First-principles data

compound & space group & functional & result & measured \\
\hline
tungsten(VI) oxytetrafluoride & P-1, triclinic & r²SCAN & lattice parameter a 5.097 angstrom; unit cell dimension b 8.673 angstrom; lattice parameter c 8.701 angstrom; angle between the b and c axes 112.23 deg; β 93.54 deg; lattice angle γ 93.78 deg & - \\
SnP2S6 & R3 & GGA-PBEsol & lattice parameter a 6.003 angstrom; lattice parameter c 19.851 angstrom & a = 5.999, c = 19.424 Å (layered rhombohedral R3, hexagonal setting) \\
yellow indium monochloride & - & vdW-DF3-opt2 & lattice parameter a 12.242 angstrom & a = 12.368 Å (cubic) \\
GaSm4SbS9 & Aea2, orthorhombic & r²SCAN & lattice parameter a 13.695 angstrom; unit cell dimension b 14.084 angstrom; lattice parameter c 14.335 angstrom & a = 13.64, b = 13.983, c = 14.166 Å (293 K, diffraction, on the paper's own axes) \\
modified-fluorite ruthenia & - & r2SCAN+rVV10 & lattice parameter a 4.834 angstrom & a = 4.859 Å (time-of-flight neutron powder diffraction) \\
alpha-dilanthanum trisulfide & - & revPBE+D3 & lattice parameter a 7.482 angstrom; unit cell dimension b 4.115 angstrom; lattice parameter c 15.630 angstrom & a = 7.66, b = 4.22, c = 15.95 Å (diffraction, on the paper's own axes) \\
L21 TiRu2Ge & - & rVV10 & lattice parameter a 6.124 angstrom & a = 6.034 Å (polycrystal, 300 K, powder X-ray diffraction) \\
half-Heusler SnIrMn & - & B3LYP & lattice parameter a 6.246 angstrom & a = 6.182 Å (diffraction) \\
m-lanthanum orthoniobate & - & r²SCAN & lattice parameter a 7.401 angstrom; unit cell dimension b 11.563 angstrom; lattice parameter c 5.241 angstrom; β 131.53 deg & a = 7.358, b = 11.538, c = 5.213 Å (single crystal, single-crystal X-ray diffraction, on the paper's own axes) \\
Mn3Al2Si3O12 & Ia-3d & r²SCAN & lattice parameter a 11.609 angstrom & a = 11.621 Å (garnet, 298 K, X-ray diffraction) \\
CaBi2 & Cmcm & vdW-DF2 & lattice parameter a 4.851 angstrom; unit cell dimension b 18.024 angstrom; lattice parameter c 4.754 angstrom & a = 4.696, b = 17.081, c = 4.611 Å (orthorhombic ZrSi2 type, 300 K, powder XRD, on the paper's own axes) \\
SnIrZr & P-62c, hexagonal & OFR2 & lattice parameter a 7.314 angstrom; lattice parameter c 7.364 angstrom & a = 7.321, c = 7.322 Å (single crystal, single-crystal X-ray diffraction) \\
orthorhombic perovskite terbium scandate & - & LAK & lattice parameter a 5.761 angstrom; unit cell dimension b 7.985 angstrom; lattice parameter c 5.481 angstrom & a = 5.729, b = 7.917, c = 5.465 Å (diffraction, on the paper's own axes) \\
C14 Laves phase Fe2Nb & P63/mmc, hexagonal & r2SCANh & lattice parameter a 4.935 angstrom; lattice parameter c 7.997 angstrom & a = 4.845, c = 7.893 Å (C14) \\
NiPr & Cmcm, orthorhombic & rVV10 & lattice parameter a 3.897 angstrom; unit cell dimension b 10.734 angstrom; lattice parameter c 4.380 angstrom & a = 3.831, b = 10.543, c = 4.369 Å (diffraction, on the paper's own axes) \\
γ′-tetrairon mononitride & Pm-3m, cubic & GGA-PBE & lattice parameter a 3.790 angstrom & a = 3.795 Å \\
AgYbGe & P-62m, hexagonal & RPBE & lattice parameter a 7.280 angstrom; lattice parameter c 4.324 angstrom & a = 7.05, c = 4.14 Å (hexagonal ZrNiAl-type, 300 K, diffraction) \\
1T-titanium(IV) telluride & - & rVV10 & lattice parameter a 3.833 angstrom; lattice parameter c 6.642 angstrom & a = 3.774 Å \\
monoclinic potassium lutetium double tungstate & - & B3LYP & lattice parameter a 10.909 angstrom; unit cell dimension b 10.373 angstrom; lattice parameter c 7.589 angstrom; β 131.45 deg & a = 10.576, b = 10.214, c = 7.487 Å (single crystal, single-crystal X-ray diffraction, on the paper's own axes) \\
LaAu2Ge2 & I4/mmm & revPBE & lattice parameter a 4.527 angstrom; lattice parameter c 10.659 angstrom & a = 4.422, c = 10.45 Å (ThCr2Si2-type tetragonal, 300 K, powder XRD) \\
filled skutterudite Fe4CeP12 & - & r2SCAN+D4 & lattice parameter a 7.735 angstrom & a = 7.792 Å (filled skutterudite, X-ray diffraction) \\
β-silver monoiodide & - & vdW-DF-cx & lattice parameter a 4.589 angstrom; lattice parameter c 7.506 angstrom & a = 4.596, c = 7.5 Å (iodargyrite, zincite type, 298 K, X-ray diffraction) \\
FeGe2 & I4/mcm & GGA-PBEsol & lattice parameter a 5.816 angstrom; lattice parameter c 4.873 angstrom & a = 5.906, c = 4.95 Å (CuAl2 type) \\
C15 Ir2Lu & - & rev-vdW-DF2 & lattice parameter a 7.475 angstrom & a = 7.453 Å (diffraction) \\